Computed values

Within PET-MAD-S 1.6 (machine-learned potential), La3SbBiAs (C2/c) (at 1.5 GPa) is found to have a volume of 32.6 Å³/atom.

Within PET-OMat-S (machine-learned potential), YNiSb (F-43m) is found to have a volume of 21.4 Å³/atom. Measurements on it find a volume of 20.96 Å³/atom (diffraction).

Within BEEF-vdW, ZrPd3Si2 (P6/mmm) is found to have a volume of 16.4 Å³/atom.

Within vdW-DF3-opt1, InBr (Fm-3m) is found to have a volume of 34.5 Å³/atom. Measurements on InBr (Cmcm) find a volume of 32.67 Å³/atom (diffraction).

Within SOGGA, Ru2CoAl4 (R-3m) (+2% uniaxial strain along [11-20]) is found to have a volume of 14.1 Å³/atom.

YInSc2Te2 (P4mm) (+1.6% biaxial strain in the (001) plane) was studied in HISS+SOC, where its volume equals 27.0 Å³/atom.

Rb2P5N (Fmmm) was studied in DFT (r2SCAN), where its volume equals 32.1 Å³/atom.

Within r²SCAN+D3(BJ), CaAgSeCl (R-3m) is found to have a volume of 24.2 Å³/atom.

Within DFT (PBEsol), ZrTi2ZnIn2 (I4/mmm) is found to have a volume of 18.2 Å³/atom.

InGa2Zn (Pmmm) was studied in DFT (PBEsol), where its volume equals 19.0 Å³/atom.

Within DFT (r2SCAN), CdSnS3 (Pnma) is found to have a volume of 21.6 Å³/atom.

Mg2EuAs2 (P-3m1) (-0.5% biaxial strain in the (0001) plane) was studied in PBEsol+D3(BJ)+U, where its volume equals 22.9 Å³/atom.

Zn3Cd2In2S8 (F222) was studied in DFT (r2SCAN), where its volume equals 23.2 Å³/atom.

Au2HgGeS2Te2 (C2) was studied in DFT (PBEsol), where its volume equals 27.3 Å³/atom.

Mg4LaY (F-43m) (-3% biaxial strain in the (110) plane) was studied in DFT (r2SCAN), where its volume equals 26.1 Å³/atom.

NbAgCoNi3 (R3m) was studied in MACE-MPA-0 (machine-learned potential), where its volume equals 12.9 Å³/atom.

Within PET-MAD-S 1.6+D3(BJ) (machine-learned potential), BaCaBeSb2 (Cmc21) is found to have a volume of 29.4 Å³/atom.

Within DFT (PBEsol), zinc blende BeS (F-43m) is found to have a volume of 14.2 Å³/atom.

In4PAsSb2 (Pmm2) (+0.5% biaxial strain in the (001) plane) was studied in DFT (PBEsol), where its volume equals 30.7 Å³/atom.

Within r²SCAN+rVV10, LaScS2 (P4/mmm) is found to have a volume of 22.0 Å³/atom.

Within PET-MAD-S 1.6 (machine-learned potential), BaAgInSn2 (Imm2) is found to have a volume of 28.8 Å³/atom.

ordered In0.5Ga0.5P0.5Sb0.5 (P3m1) (-3% biaxial strain in the (0001) plane) was studied in DFT (PBEsol), where its volume equals 25.9 Å³/atom.

Within DFT (r2SCAN), V2Rh3 (Immm) (at 12 GPa) is found to have a volume of 13.0 Å³/atom.

Within M06-SX, BeCdO2 (Pmc21) (remark: doubtful: the cell isn't fully relaxed) is found to have a volume of 10.5 Å³/atom.

Within rVV10, HfSnSe2Te2 (P3m1) is found to have a volume of 29.7 Å³/atom.

B2NP (Pmc21) was studied in r²SCAN+D3(BJ), where its volume equals 8.6 Å³/atom.

Within PET-OMat-S (machine-learned potential), ordered In0.8Ga0.2As0.2Sb0.8 (Imm2) (-2.4% biaxial strain in the (001) plane) is found to have a volume of 33.0 Å³/atom.

Within PET-OMAD-S (machine-learned potential), Ba3Ti2SnO9 (P-3m1) is found to have a volume of 13.0 Å³/atom.

SnPtS4 (Imma) was studied in PET-OMAD-S (machine-learned potential), where its volume equals 21.9 Å³/atom.

CoGe2 (Cmce) (+0.75% biaxial strain in the (001) plane) was studied in hybrid DFT (HSE06), where its volume equals 14.0 Å³/atom.

KGaSn (P63/mmc) was studied in DFT (LDA), where its volume equals 30.5 Å³/atom.

Ta2Nb3Mn (R-3m) was studied in SG4, where its volume equals 16.9 Å³/atom.